## SrLaAu₂Sb₂ (strontium lanthanum gold antimonide) (P3̄m1, No. 164)
PBEsol results
frequency of the lowest Γ-point optical mode (negative values denote imaginary frequencies): 46.14 cm-1
phonon-limited in-plane resistivity ρ_ab at 300 K: 72.10 uOhm cm
300 K lattice-scattering resistivity along c: 344.2 uOhm cm
total EPC strength λ: 0.584
electronic mean free path at T = 300 K: 3.618 nm

## AlGa₃N₃Sb (Cm, No. 8), under biaxial strain of +2.4% in the (001) plane
PBEsol results
calculated band gap E_g: 0.00 eV

## CoCuSn₄ intermetallic (P4/mmm, No. 123)
r2SCAN results
remark: without LO-TO splitting
ω_max(Γ): 186 cm-1

## Y3PdZn3Si2 (P-62m)
PET-OMat-S (machine-learned potential) results
Hill shear modulus: 49.07 GPa
VRH-averaged elastic modulus E: 123.2 GPa
C11: 133.1 GPa
C12: 36.25 GPa
C13: 71.52 GPa
C33: 140.9 GPa

## MgZn₂O₃ (magnesium zinc oxide) (P3̄m1, No. 164)
rigid-ion Morse (force field) results
energy per atom referenced to the Imm2 structure: -103.0 meV/atom

## CoRh7 (Fm-3m)
r2SCAN results
remark: not the ground state
frequency of the lowest Γ-point optical mode (negative values denote imaginary frequencies): 117.7 cm-1

## GaN₄PZn₂ (I4̄, No. 82)
PET-OMAD-S (machine-learned potential) results
C44: 133.6 GPa
VRH Poisson's ratio: 0.287
v_L (polycrystal): 7.448 km s⁻¹
speed of sound (shear waves, polycrystal): 4.070 km s⁻¹
Debye temperature derived from elastic moduli: 615.4 K

## platinous sulfide (P4₂/mmc, No. 131), uniaxially strained by +2% along [100]
GFN1-xTB (tight binding) results
calculated band gap E_g: 0.00 eV
observed: PtS (tetragonal, B17, P42/mmc): band gap 0.64 eV (polycrystal, thermal gap, p-type)

## NbRh2Al3 (P4/mmm), +1% biaxial strain in the (001) plane
PBEsol results
D(E) averaged from about 0.2 eV below to about 0.2 eV above E_F: 0.394 states/eV per atom
ΔE vs. the undeformed cell: 2.533 meV/atom
average in-plane stress (tensile positive): 2.651 GPa

## ClHN₂Sr₄ (R3̄m, No. 166)
r2SCAN+D3(BJ)-ATM results
remark: doubtful
hole conductivity effective mass (directional harmonic mean): 3.198 m_0

## Al₂Co₃Ge (P4/mmm, No. 123)
r2SCAN results
net spin moment: 0.27 μ_B/atom

## AuK₅O₂Te (P4/mmm, No. 123)
mBJ results
remark: doubtful
hole conductivity effective mass (directional harmonic mean): 3.617 m_0

## wurtzite CdSe (P63mc), +0.8% biaxial strain in the (11-20) plane
r2SCAN results
frequency of the lowest Γ-point optical mode (negative values denote imaginary frequencies): 34.58 cm-1
average lattice thermal conductivity at 300 K: 8.455 W m-1 K-1
κ_L perpendicular to c at 300 K: 8.253 W m-1 K-1
κ_L,c(300 K): 8.859 W m-1 K-1
mean phonon thermal conductivity κ_ph at 300 K, excluding phonon-isotope scattering: 8.680 W m-1 K-1
observed: CdSe (hexagonal, P63mc): thermal conductivity 6.9 W/(m K) (single crystal, along c, undoped); unstrained CdSe (hexagonal, P63mc): thermal conductivity 0.09 W/(cm K); unstrained CdSe (hexagonal, point group 6mm, P63mc): thermal conductivity 6.2 W/(m K) (single crystal, in the basal plane, 293 K)

## In (Cmcm)
HSE06 results
calculated band gap E_g: 0.00 eV
observed: In (I4/mmm): band gap 0 eV (a metal, no gap)

## Cs₂GeS₃ (C2/m, No. 12)
HISS results
calculated band gap E_g: 4.01 eV

## BaAsF (Cmcm), -2% biaxial strain in the (001) plane
r2SCAN results
distance from F to its farthest first-shell neighbor: 2.644 Å
ε_⊥ (normal to the (001) plane): 0.813 %

## NbNi₂Al₃ intermetallic (P4/mmm, No. 123)
r2SCAN results
a: 2.863 Å
unit-cell parameter c: 9.760 Å
ρ_calc: 6.046 g cm⁻³
average nearest-neighbor distance: 2.534 Å
average nearest-neighbor distance around Ni (CN = 8): 2.475 Å

## CsInSe₂ (cesium indium selenide) (C2/c, No. 15)
HSE06 results
remark: doubtful: it relaxed to a cell whose proportions differ from the given one's by over 8%
calculated band gap E_g: 3.02 eV
observed: CsInSe2 (phase not stated): band gap 2.81 eV

## Rb3AuCl2 (Immm)
vdW-DF2 results
calculated band gap E_g: 2.97 eV

## bismuth tellurium chloride (P6₃mc, No. 186)
PBEsol+D3(BJ) results
volume: 30.0 Å³ per atom

## 1T-SnSe2 (P-3m1)
LDA+SOC results
calculated band gap E_g: 0.42 eV
observed: band gap 1.2 eV (300 K, optical absorption)

## ordered Ba₀.₅Ca₀.₅As (P6̄m2, No. 187), uniaxially strained by +1% along [11̄00]
r2SCAN results
remark: without LO-TO splitting
ω_max(Γ): 228 cm-1

## CuGeSiZr (P4/nmm, No. 129)
PBEsol results
bulk modulus B: 135 GPa

## trizinc divanadate (P1̄, No. 2), pressurized to 15 GPa
GLLB-SC results
calculated band gap E_g: 3.49 eV
observed: Zn3V2O8 (Cmce) at ambient pressure: band gap 2.96 eV (powder, UV-vis absorption edge with integrating sphere)